According to DFT-HSE06, hexagonal Li1 Nb1 Te2 (No. 194) has a volume of 22.3 A^3/atom.
According to DFT-HSE06, monoclinic ordered Sn0.5Ge0.5Se0.125S0.125Te0.75 (No. 6) (-2% (001) biaxial strain) has a volume of 28.2 A^3/atom.
According to r2SCAN+SOC, tetragonal Cu1 Pb5 (No. 123) has a DOS within ~0.2 eV of EF of 0.419 states/eV per atom.
At the WC level, RbAlP (C2/m) shows a formation energy of -0.48 eV atom⁻¹.
At the rVV10 level, Ni3Cu6Sn2Bi (P3m1) (remark: doubtful: it includes the strain energy of another functional's geometry) shows a formation energy of 0.12 eV atom⁻¹.
According to DFT-PBEsol, V3Pt5 (P4/mmm) has a volume of 14.1 A^3/atom.
At the PET-MAD-S 1.6 (machine-learned potential) level, Y4AsC2Se (P2/m) shows a compression modulus of 92 GPa.
At the AM05 level, trigonal Mn2 Rh3 Sb1 (No. 164) (+1.5% (0001) biaxial strain) shows a DOS within ~0.2 eV of EF of 0.600 states/eV per atom, a spin polarisation near the Fermi level of -5.17 % and a largest single-site spin moment (m_max) of 3.722 μ_B.
At the PET-OMat-S (machine-learned potential) level, Ca2CuRh3 (R-3m) (remark: without LO-TO splitting) shows a highest optical phonon frequency at Γ of 250 cm⁻¹.
At the DFT-PBEsol level, tetragonal Bi1 Ca2 Sb1 Se1 Sr2 (No. 107) shows a hole effective mass mh* harmonically averaged over directions of 0.304 m_e.
According to DFT-PBEsol, Fe3PtPd2Ni2 (Amm2) (+0.5% biaxial strain in the (010) plane) has a magnetization M of 1.35 μB per atom.
At the PET-OMat-S (machine-learned potential) level, tetragonal Co5 Rh3 (No. 119) shows a lowest optical phonon frequency at Γ (imaginary shown as negative) of 124.5 cm⁻¹.
According to Stillinger-Weber (force field), rhombohedral ordered Hg0.25Zn0.75Se0.5Te0.5 (No. 160) has a Hill-averaged shear modulus GH of 25.20 GPa, an E_Hill of 67.12 GPa, a C11 of 103.4 GPa, a C12 of 51.15 GPa, a C13 of 46.19 GPa and a C33 of 105.2 GPa.
At the SevenNet-0 (machine-learned potential) level, NdRh6Ge4 (P-6m2) (at 16 GPa) shows a volume of 14.9 A^3/atom.
At the ωB97X level, tetragonal Au1 Cs5 O2 Te1 (No. 123) (+1.5% [001] uniaxial strain) shows a calculated bandgap of 6.22 eV.
According to DFT-PBEsol, cubic Ba1 Pt4 Y1 (No. 216) has a volume of 19.3 A^3/atom.
According to DFT-r2SCAN, monoclinic La1 Mg1 Pt1 (No. 12) (external pressure of 2 GPa) has a DOS within ~0.2 eV of EF of 0.624 states/eV per atom.
According to r2SCAN+D3(BJ), N (P63/mmc) (at 1.5 GPa) (remark: doubtful: two programs disagree under rev-vdW-DF2) has a hole effective mass mh* harmonically averaged over directions of 2.572 m_e.
At the DFT (LDA) level, trigonal Bi1 Br6 Cd1 Cs1 (No. 149) shows a hole effective mass mh* harmonically averaged over directions of 2.989 m_e.
According to PET-MAD-S 1.6 (machine-learned potential), rhombohedral Hf5 N3 Sc2 (No. 166) has a lowest optical phonon frequency at Γ (imaginary shown as negative) of 36.49 cm⁻¹.
At the DFT-PBEsol level, Fe2AsO (Imma) shows a volume of 14.5 A^3/atom.
At the DFT-PBEsol level, orthorhombic Hf2 Mg1 O5 (No. 63) (lattice fixed to that of MgNb2O5) shows a calculated bandgap of 4.02 eV.
At the r2SCAN+D3(BJ) level, orthorhombic Cl1 H3 Pb1 (No. 36) (external pressure of 1 GPa) shows a volume of 16.5 A^3/atom.
According to DFT-HSE06, rhombohedral Hg1 Pb3 Se2 Te2 (No. 160) has a formation energy of -0.41 eV atom⁻¹.
At the DFT-r2SCAN level, tetragonal Au1 Ba1 Sn3 (No. 107) (-2% (001) biaxial strain) shows a volume of 28.0 A^3/atom. Measurements on unstrained Au1 Ba1 Sn3 (I4mm) find a volume of 27.75 Å³/atom (293 K, diffraction).
At the DFT-r2SCAN level, AuCu2Al3 (P4/mmm) shows a volume of 14.2 A^3/atom.
According to r2SCAN+D3(BJ), C18H16N2O4 (P-1) (at 1.5 GPa) (remark: doubtful) has a conduction-band effective mass of 2.75 m_e.
According to MACE-MPA-0 (machine-learned potential), orthorhombic Ba1 Bi2 Sr1 Zn1 (No. 36) has a formation energy of -0.71 eV atom⁻¹.
At the DFT-PBEsol level, orthorhombic ordered Ta2.5Nb2.5Mn (No. 25) (Pmm2 configuration, 34% heteroatomic pairs) shows a volume of 16.3 A^3/atom.
At the DFT-HSE06 level, monoclinic sodium carbodiimide (Na2CN2) (No. 12) shows a conduction-band effective mass of 0.64 m_e.
At the DFT-PBEsol level, CaIrO3-type aluminum(III) oxide (No. 63) shows a calculated lowest direct band-gap energy E_dir of 4.467 eV. When Al2O3 (α, R-3c) is measured, the band gap is 8.8 eV (300 K).
According to DFT-r2SCAN, monoclinic Cu1 Ga2 La1 Pt4 (No. 12) (-0.75% (001) biaxial strain) has a lattice parameter a of 7.319 Å, a unit-cell parameter b of 4.222 Å, a unit-cell edge length c of 9.304 Å, a crystal density of 13.44 g/cm^3, a mean NN distance of 2.621 Å and a shortest bond length from La to its first coordination sphere of 3.114 Å.